Computed values

Formula  Space group  System  Functional  Remark  Cell volume per atom [Å³ per atom]  lab value
Mo2WNb2  I4/mmm, #139  -  GGA-PBE  -  16.7  -
half-Heusler SnAuMg  -  pressure: 6 GPa  PET-MAD-S 1.6 (machine-learned potential)  -  20.7  SnAuMg (F-43m) at ambient pressure: volume 21.95 Å³/atom (diffraction)
GeO2  Cc  -  GGA-PBE  -  16.9  GeO2 (P42/mnm): volume 9.26 Å³/atom (diffraction)
AlVAs2Br2  I-4m2  +3% biaxial strain in the (001) plane  GGA-PBEsol  doubtful  23.0  -
ε-Ag3Sn  Pmmn  +2.25% uniaxial strain along [100]  GGA-PBE  -  19.6  unstrained Ag3Sn (Pmmn): volume 18.49 Å³/atom (diffraction)
ReMoTe4  P-6m2, #187  pressure: 1.5 GPa  rVV10  -  25.8  -
ordered HgS0.5Te0.5  P3m1, #156  -  GGA-PBE  -  32.3  -
CuAl5  Amm2  -  GGA-PBEsol  -  15.4  -
BiMgCs  P4/nmm, #129  -  PBEsol+SOC  -  37.5  -
Th2SbN2  I4/mmm, #139  pressure: 2 GPa  GGA-PBEsol  -  21.4  Th2SbN2 (I4/mmm) at ambient pressure: volume 22.25 Å³/atom (diffraction)
Sr2HfTiO6  P4/mmm  -  GGA-PBE  -  13.2  -
ilmenite NaSbO3  R-3  -1.2% biaxial strain in the (0001) plane  GGA-PBE  -  13.4  unstrained NaSbO3 (R-3): volume 12.92 Å³/atom (diffraction)